trigonal In2Cu3ScO6 (space group No. 164) by r2SCAN -> cell volume per atom 13.3 Å³/atom
CdHgS2 (space group P-4m2), at 8 GPa by Stillinger-Weber (force field) -> cell volume per atom 22.5 Å³/atom
quartz-type GeO2 by r2SCAN -> cell volume per atom 13.6 Å³/atom; vs observed: volume = 13.53 Å³/atom (diffraction)
tetragonal Cu2Nb2Sr (space group No. 139) by r2SCAN -> cell volume per atom 20.0 Å³/atom
tetragonal GaAl3Rh6Fe2 (space group No. 107) by PET-OMat-S (machine-learned potential) -> cell volume per atom 13.6 Å³/atom
CsCl-type RuSi (space group No. 221) by AM05 -> cell volume per atom 12.3 Å³/atom
tetragonal AlInP2 (space group No. 115) by r2SCAN -> cell volume per atom 22.9 Å³/atom
monoclinic MnPtSe4 (space group No. 10) by r²SCAN+rVV10 (remark: not the ground state) -> cell volume per atom 21.2 Å³/atom
hexagonal VP2 (space group No. 191) by PBEsol -> cell volume per atom 12.6 Å³/atom
tetragonal In3ZnRh4V4 (space group No. 107) by optPBE-vdW -> cell volume per atom 16.6 Å³/atom
Y2PtGa3 (space group Cm) by PBEsol -> cell volume per atom 19.3 Å³/atom
monoclinic SnHgAg2S2Te2 (space group No. 5) by HSE06 -> cell volume per atom 29.1 Å³/atom
tetragonal NbTa5 (space group No. 123) by HSE12+SOC -> cell volume per atom 18.1 Å³/atom
NaCl-type CdSe by LDA -> cell volume per atom 21.5 Å³/atom; vs observed: CdSe (P63mc): volume = 28.05 Å³/atom (diffraction)
monoclinic Ba2N2Te (space group No. 12) by r²SCAN+D3(BJ)-ATM -> cell volume per atom 27.6 Å³/atom
tetragonal ZnMgLi2As2 (space group No. 115) by PBEsol -> cell volume per atom 18.2 Å³/atom
trigonal AlSCl (space group No. 156), +1% [1-100] uniaxial strain by HSE06+D3 -> cell volume per atom 24.1 Å³/atom
CoSi2 (space group I4/mcm) by r2SCAN -> cell volume per atom 11.8 Å³/atom; vs observed: CoSi2 (Fm-3m): volume = 12.87 Å³/atom (diffraction)
orthorhombic IrMn (space group No. 65) by PBEsol (remark: not the ground state) -> cell volume per atom 12.4 Å³/atom; vs observed: IrMn (P4/mmm): volume = 13.53 Å³/atom (diffraction)
CsRbPb2F6 (space group Pm) by PET-MAD-S 1.6 (machine-learned potential) -> cell volume per atom 23.7 Å³/atom
In3GaSb2As2 (space group P3m1) by vdW-DF -> cell volume per atom 33.8 Å³/atom
hexagonal ZnS (space group No. 186), +0.5% [1-100] uniaxial strain by r²SCAN+D3(BJ)-ATM -> cell volume per atom 19.4 Å³/atom; vs observed: unstrained ZnS (16-layer polytype, P63mc): volume = 19.78 Å³/atom (diffraction)
hexagonal SnNi2Zr (space group No. 194) by r2SCAN -> cell volume per atom 15.8 Å³/atom; vs observed: SnNi2Zr (Fm-3m): volume = 15.38 Å³/atom (diffraction)
orthorhombic Mo5Ta (space group No. 65), under biaxial strain of -1% in the (001) plane by EAM (force field) -> cell volume per atom 15.8 Å³/atom